Computed values

[PBEsol] GaAl4BN6 (Cm): volume = 9.8 Å³ per atom
[PBEsol] lead gallium aluminum sulfide PbGaAlS4 (P4/nbm): volume = 22.7 Å³ per atom
[r2SCAN+SOC] intermetallic CaScCu2Pb2 (P-3m1), biaxial ε∥ = +0.5%, (0001) plane (remark: doubtful): energy relative to the unstrained cell = 0.402 meV/atom
[r²SCAN] HfTiRh6 (P4/mmm): computed band gap = 0.00 eV
[PBEsol] CuBSe2 (C2/m): density of states within about 0.4 eV of the Fermi level = 0.230 states/eV per atom, shear modulus (Hill average) = 19.64 GPa, Young's modulus (Hill average) = 49.92 GPa, Poisson's ratio (Hill average) = 0.271, longitudinal speed of sound in a polycrystal = 3.388 km/s, transverse speed of sound in a polycrystal = 1.898 km/s
[non-SCC DFTB (tight binding)] SiO2 (C2221), at 6 GPa: volume = 11.2 Å³ per atom; vs experiment: SiO2 (C2221) at ambient pressure: volume 15.08 Å³/atom (diffraction)
[WC] cobalt palladium nickel nitride CoPdNi2N (P4/mmm): magnetic moment = 0.60 μB per atom
[HSE06] Ti2PdAu3 (P4mm) (remark: without LO-TO splitting): highest zone-center phonon = 270 cm⁻¹
[r²SCAN] Ti3VCN3 (Pmm2): volume = 9.4 Å³ per atom
[PBEsol] sodium lithium vanadium oxide NaLi2VO4 (I-42m): hole mass (harmonic mean over directions) = 3.223 m_e, shear modulus (Hill average) = 24.70 GPa, Young's modulus (Hill average) = 64.17 GPa, elastic constant C11 = 126.5 GPa, elastic constant C12 = 36.73 GPa
[HISS] KNaYScSe4 (P2/m): computed band gap = 2.88 eV
[BEEF-vdW] CdI2-type SiS2 (P-3m1), +1% uniaxial strain along [11-20], other dimensions held: energy relative to the unstrained cell = 1.000 meV/atom, uniaxial stress, positive in tension = 1.753 GPa